First-principles data

compound & symmetry & case & functional & result & measured \\
\hline
monoclinic WMo$_4$As$_3$P$_2$ & Cm, No. 8 & -1% biaxial strain in the (010) plane & GGA-PBE & lattice constant a 14.23 Å; lattice constant b 3.335 Å; lattice constant c 6.563 Å; density 9.158 g/cm³; mean distance to the nearest neighbour 2.475 Å; shortest distance from Mo to its first shell of neighbours 2.441 Å & - \\
tetragonal Sn$_3$ZnO$_4$ & P4mm, No. 99 & - & PBE+D3(BJ) & lattice constant a 5.432 Å; lattice constant c 4.660 Å; density 5.864 g/cm³; mean distance to the nearest neighbour 2.101 Å & - \\
orthorhombic IrPdSi$_2$ & Pmn2$_1$, No. 31 & +1.5% biaxial strain in the (001) plane & r²SCAN & lattice constant a 3.562 Å; lattice constant b 5.530 Å; lattice constant c 5.993 Å; density 9.982 g/cm³; mean distance to the nearest neighbour 2.402 Å; shortest distance from Ir to its first shell of neighbours 2.414 Å & - \\
Er3Ni3Sb4 & I-43d & - & GGA-PBE & lattice constant a 9.435 Å & - \\
SiGe & Imm2 & +1% biaxial strain in the (010) plane & GGA-PBEsol & lattice constant a 3.961 Å; lattice constant b 3.906 Å; lattice constant c 27.90 Å; density 3.874 g/cm³; mean distance to the nearest neighbour 2.401 Å; shortest distance from Si to its first shell of neighbours 2.384 Å & - \\
orthorhombic PbZrO$_3$ & Amm2, No. 38 & +0.5% biaxial strain in the (010) plane & GGA-PBEsol & lattice constant a 4.138 Å; lattice constant b 5.840 Å; lattice constant c 6.025 Å; density 7.900 g/cm³; mean distance to the nearest neighbour 2.099 Å; shortest distance from O to its first shell of neighbours 2.016 Å & PbZrO3 (Amm2): a = 4.134, b = 5.89, c = 5.897 Å (diffraction, on the paper's own axes); unstrained PbZrO3 (Pbam): density 8.3 g/cm³ \\
orthorhombic Tb$_2$Co$_2$NiSi$_4$ & Cmce, No. 64 & - & GGA-PBE & lattice constant a 5.347 Å; lattice constant b 14.31 Å; lattice constant c 7.041 Å & - \\
Sc5Al3N8 & R-3m & -3% uniaxial strain along [1-100] & r²SCAN & lattice constant a 3.017 Å; lattice constant c 60.23 Å; density 4.301 g/cm³; mean distance to the nearest neighbour 2.096 Å; shortest distance from Sc to its first shell of neighbours 2.180 Å; longest distance from Sc to its first shell of neighbours 2.220 Å & - \\
monoclinic SnGe$_3$S$_2$Se$_2$ & Pm, No. 6 & +2.4% biaxial strain in the (001) plane & rVV10 & lattice constant a 4.570 Å; lattice constant b 4.014 Å; lattice constant c 11.06 Å; density 4.572 g/cm³; mean distance to the nearest neighbour 2.542 Å; shortest distance from Sn to its first shell of neighbours 2.707 Å & - \\
monoclinic TaNb$_3$W$_4$Mo$_4$ & Cm, No. 8 & - & GGA-PBE & lattice constant a 9.112 Å; lattice constant b 6.425 Å; lattice constant c 7.177 Å; density 13.16 g/cm³; mean distance to the nearest neighbour 2.740 Å; β of the conventional cell 108.5 ° & - \\
hexagonal AlTiGeN & P-6m2, No. 187 & - & rev-vdW-DF2 & lattice constant a 3.087 Å; lattice constant c 15.93 Å; density 4.079 g/cm³; mean distance to the nearest neighbour 2.358 Å; shortest distance from Ti to its first shell of neighbours 1.911 Å; longest distance from Ti to its first shell of neighbours 1.911 Å & - \\
rhombohedral Ca$_3$La$_3$CdPb & R-3m, No. 166 & - & GGA-PBEsol & lattice constant a 6.953 Å; lattice constant c 17.92 Å; density 5.687 g/cm³; mean distance to the nearest neighbour 3.476 Å & - \\
hcp Pt & P63/mmc & - & GGA-PBE & lattice constant a 2.758 Å; lattice constant c 4.763 Å; density 20.65 g/cm³; mean distance to the nearest neighbour 2.758 Å; shortest distance from Pt to another atom 2.758 Å & Pt (fcc, Fm-3m): density 21.4 g/cm³ (293 K) \\
orthorhombic ordered AuGa$_{1.75}$Al$_{0.25}$ & Amm2, No. 38 & - & GGA-PBEsol & lattice constant a 4.263 Å; lattice constant b 8.611 Å; lattice constant c 12.29 Å; density 9.594 g/cm³; mean distance to the nearest neighbour 2.626 Å & - \\
orthorhombic KScPb$_2$O$_6$ & Amm2, No. 38 & - & r²SCAN & lattice constant a 8.438 Å; lattice constant b 5.889 Å; lattice constant c 6.151 Å; density 6.459 g/cm³; mean distance to the nearest neighbour 2.169 Å; shortest distance from Pb to its first shell of neighbours 2.106 Å & - \\
3R-MoSe$_2$ & - & - & PBE+D3(BJ) & lattice constant a 3.284 Å; lattice constant c 18.98 Å; density 7.135 g/cm³; mean distance to the nearest neighbour 2.528 Å; shortest distance from Se to its first shell of neighbours 2.527 Å; longest distance from Se to its first shell of neighbours 2.529 Å & a = 3.292, c = 19.392 Å (3R); MoSe2 (2H, P63/mmc): density 6.9 g/cm³ \\
tetragonal TaNb$_2$Ru$_9$ & P4/mmm, No. 123 & -1.6% uniaxial strain along [110] & GGA-PBE & lattice constant a 3.862 Å; lattice constant c 11.79 Å; density 12.05 g/cm³; mean distance to the nearest neighbour 2.708 Å; shortest distance from Ta to its first shell of neighbours 2.708 Å; longest distance from Ta to its first shell of neighbours 2.757 Å & - \\
NbMoS4 & P-3m1 & +1.6% biaxial strain in the (0001) plane & r²SCAN+D3(BJ) & lattice constant a 3.302 Å; lattice constant c 24.30 Å; density 4.591 g/cm³; mean distance to the nearest neighbour 2.447 Å; shortest distance from S to its first shell of neighbours 2.432 Å; longest distance from S to its first shell of neighbours 2.465 Å & - \\
CuTe & - & sheet & GGA-PBEsol & lattice constant a 3.183 Å; lattice constant b 3.963 Å; mean distance to the nearest neighbour 2.575 Å; height between the outermost atoms 3.816 Å & - \\
trigonal MoRu$_3$ & P3m1, No. 156 & +1% uniaxial strain along [0001] & r²SCAN & lattice constant a 2.721 Å; lattice constant c 35.35 Å; density 11.70 g/cm³; mean distance to the nearest neighbour 2.679 Å; shortest distance from Mo to its first shell of neighbours 2.715 Å; longest distance from Mo to its first shell of neighbours 2.972 Å & - \\
rhombohedral Si$_2$CGe & R3m, No. 160 & - & GGA-PBE & lattice constant a 3.558 Å; lattice constant c 17.77 Å; density 3.602 g/cm³; mean distance to the nearest neighbour 2.059 Å; shortest distance from C to its first shell of neighbours 1.910 Å; longest distance from C to its first shell of neighbours 2.148 Å & - \\
ZrTa6C7 & R-3m & -2% uniaxial strain along [0001] & GGA-PBEsol & lattice constant a 3.177 Å; lattice constant c 53.13 Å; density 13.53 g/cm³; mean distance to the nearest neighbour 2.220 Å; shortest distance from C to its first shell of neighbours 2.212 Å; longest distance from C to its first shell of neighbours 2.290 Å & - \\
BiMnSnO5 & C2/m & - & PBE+U & lattice constant a 13.36 Å; lattice constant b 5.497 Å; lattice constant c 7.227 Å; β of the conventional cell 112.5 ° & - \\
monoclinic Ga$_6$PAs$_2$Sb$_3$ & Pm, No. 6 & +0.75% uniaxial strain along [001] & GGA-PBE & lattice constant a 5.901 Å; lattice constant b 4.204 Å; lattice constant c 12.74 Å; density 5.069 g/cm³; mean distance to the nearest neighbour 2.516 Å; shortest distance from As to its first shell of neighbours 2.482 Å & - \\
monoclinic BiSb$_3$Te$_6$ & Cm, No. 8 & +1% biaxial strain in the (001) plane & PBE+D3(BJ) & lattice constant a 15.37 Å; lattice constant b 4.297 Å; lattice constant c 9.570 Å; density 7.061 g/cm³; mean distance to the nearest neighbour 2.918 Å; shortest distance from Sb to its first shell of neighbours 2.879 Å & - \\
hexagonal W$_2$Mo$_5$N$_7$ & P-6m2, No. 187 & +1% biaxial strain in the (0001) plane & r²SCAN & lattice constant a 2.894 Å; lattice constant c 19.90 Å; density 10.87 g/cm³; mean distance to the nearest neighbour 2.179 Å; shortest distance from N to its first shell of neighbours 2.161 Å; longest distance from N to its first shell of neighbours 2.235 Å & - \\
monoclinic Fe$_3$PdNi$_2$ & C2/m, No. 12 & -2% biaxial strain in the (001) plane & GGA-PBEsol & lattice constant a 10.50 Å; lattice constant b 2.535 Å; lattice constant c 5.306 Å; density 9.489 g/cm³; mean distance to the nearest neighbour 2.435 Å; shortest distance from Pd to its first shell of neighbours 2.535 Å & - \\
monoclinic HfZrSn$_2$S$_8$ & Pm, No. 6 & +1% biaxial strain in the (001) plane & PBE+D3(BJ) & lattice constant a 8.638 Å; lattice constant b 3.677 Å; lattice constant c 8.583 Å; density 4.668 g/cm³; mean distance to the nearest neighbour 2.548 Å; shortest distance from S to its first shell of neighbours 2.504 Å & - \\
La2CdMoO6 & R-3 & -1% biaxial strain in the (0001) plane & GGA-PBEsol & lattice constant a 5.859 Å; lattice constant c 13.67 Å; density 7.138 g/cm³; mean distance to the nearest neighbour 2.095 Å; shortest distance from La to its first shell of neighbours 2.330 Å; longest distance from La to its first shell of neighbours 2.330 Å & - \\
tetragonal Ba$_2$ZrTiO$_6$ & P4/mmm, No. 123 & -3% biaxial strain in the (001) plane & GGA-PBEsol & lattice constant a 3.982 Å; lattice constant c 8.297 Å; density 6.433 g/cm³; mean distance to the nearest neighbour 2.152 Å; shortest distance from Ti to its first shell of neighbours 1.978 Å; longest distance from Ti to its first shell of neighbours 1.991 Å & - \\
cubic CoSe$_2$ & Pa-3, No. 205 & +2% uniaxial strain along [111] & GGA-PBEsol & lattice constant a 5.754 Å; density 7.564 g/cm³; mean distance to the nearest neighbour 2.370 Å; shortest distance from Se to its first shell of neighbours 2.361 Å; longest distance from Se to its first shell of neighbours 2.601 Å; mean transverse strain -0.524 % & unstrained CoSe2 (Pa-3): a = 5.859 Å; unstrained CoSe2 (trogtalite, Pa-3): density 7.12 g/cm³ (calculated from X-ray cell) \\
tetragonal ThPt$_2$Ge$_2$ & P4/nmm, No. 129 & - & r²SCAN & lattice constant a 4.387 Å; lattice constant c 9.901 Å; density 13.37 g/cm³; mean distance to the nearest neighbour 2.646 Å; shortest distance from Pt to its first shell of neighbours 2.455 Å; longest distance from Pt to its first shell of neighbours 2.551 Å & - \\